When the (10-10) surface plane of Ta2ZrC3 (P-3m1, no. 164) (5.5 Å thick film) is calculated with optB88-vdW, the calculated band gap is 0.00 eV.
In experiments on In0.25Ga0.75As (alloy, F-43m), the band gap is 1.18 eV (film, strained on GaAs, optical measurement). When ordered In0.25Ga0.75As (Cm, no. 8) is calculated with HSE03, the calculated band gap is 0.30 eV.
In the lab, bulk PbS (Fm-3m) shows a band gap of 0.41 eV (powder, diffuse reflectance). When the (001) surface of galena (PbS) (Fm-3m) (8.9 Å film) is calculated with HSE, the calculated band gap is 1.43 eV.
When Al3GaO6 (alloy, R-3c) is measured, the band gap is 7.88 eV (film, XPS energy-loss onset). We ran HSE on Al3GaO6 (R3) and found that its calculated band gap is 6.73 eV.
When HfSeTe (P3m1, no. 156) is calculated with MS2, the calculated band gap is 0.00 eV.
Experiment gives bulk HfSiO4 (amorphous) a band gap of 6.0 eV. When the (110) surface plane of HfSiO4 (I41/amd, no. 141) (11.7 Å thick film) is calculated with HSE06@PBE, the calculated band gap is 6.27 eV.
When the (11-20) surface plane of Sn2GeSeTe2 (P3m1, no. 156) (4.3 Å thick film) is calculated with HSE06@PBE, the calculated band gap is 1.22 eV.
Experimentally, bulk SiO2 (quartz, P3121) has a band gap of 9.0 eV (approximate). When the (0001) surface plane of low quartz (SiO2) (11.0 Å thick film) is calculated with PBE0@PBE, the calculated band gap is 6.32 eV.